First-principles data

When C₄H₁₂Br₄FeP (F4̄3m) (+2% (001) biaxial strain) is calculated with r2SCAN+D3(BJ), the total magnetic moment per atom is 0.23 μB per atom.

We ran BLYP on Bi₂GaTi₃Zr₃ (P6̄2m) (+0.8% (0001) biaxial strain) and found that its DOS near EF (about ±0.2 eV) is 0.372 states/eV per atom.

We ran r2SCAN meta-GGA on Au₂CoMgB (P4/mmm) and found that its total magnetic moment per atom is 0.34 μB per atom.

We ran DFT (PBEsol) on Na2IrF6 (P-31m) (at 7.5 GPa) and found that its DOS near EF (about ±0.2 eV) is 0.811 states/eV per atom, its spin polarisation near the Fermi level is -97.86 % and its maximum spin magnetic moment on a single atom is 0.544 Bohr magnetons.

When HfMgN₂ (P3m1) is calculated with r2SCAN+D3(BJ)-ATM, the average volume per atom is 12.3 Å³/atom.

We ran HSE06 hybrid DFT on BiPbRb (P6₃mc) and found that its average volume per atom is 43.0 Å³/atom.

When Co₂FeHf₃ (P3̄m1) is calculated with DFT (PBEsol), the DOS near EF (about ±0.4 eV) is 0.757 states/eV per atom, the spin polarisation near the Fermi level is 12.60 % and the maximum spin magnetic moment on a single atom is 0.889 Bohr magnetons.

We ran DFT (PBEsol) on wurtzite MgO (P6₃mc) (remark: without LO-TO splitting) and found that its highest Γ-point phonon frequency is 526 1/cm. Measurements on MgO (rocksalt, Fm-3m) find a highest zone-centre phonon of 396.5 cm⁻¹ (single crystal, 295 K, infrared reflectance).

When CuNiCr₂ (P4/mmm) is calculated with HSE12 (remark: doubtful: it relaxed to a cell whose proportions differ from the given one's by over 8%), the total magnetic moment per atom is 0.00 μB per atom.

We ran mTASK on TaRb₃CO₈ (Cm) and found that its theoretical bandgap energy is 5.84 eV.

We ran MGGAC on AgNiB₂Br₈ (P3̄m1) and found that its total magnetic moment per atom is 0.08 μB per atom.

When PdHfSi (Pnma) (-1.5% (001) biaxial strain) is calculated with DFT (PBEsol), the strain energy Es is 7.840 meV per atom and the ⟨σ∥⟩ (tension positive) is -5.242 GPa.

We ran DFT (PBEsol) on FeIrYB₂ (I4̄m2) and found that its average volume per atom is 12.9 Å³/atom.

When Ru₃Ba₂O₈ (C2/m) is calculated with r2SCAN meta-GGA, the unit cell dimension a is 11.85 Å, the cell length b is 6.351 Å, the lattice parameter c is 5.455 Å, the D_calc is 6.099 g cm⁻³, the mean nearest-neighbour (NN) spacing is 2.066 Å and the β (conventional cell) is 110.5 degrees.

When Ge₂SnSiO₈ (Imm2) is calculated with rigid-ion Morse (force field), the average volume per atom is 9.8 Å³/atom.

When Ba2RuZnO6 (Fm-3m) is calculated with PBEsol+SOC (remark: not the ground state), the total magnetic moment per atom is 0.20 μB per atom.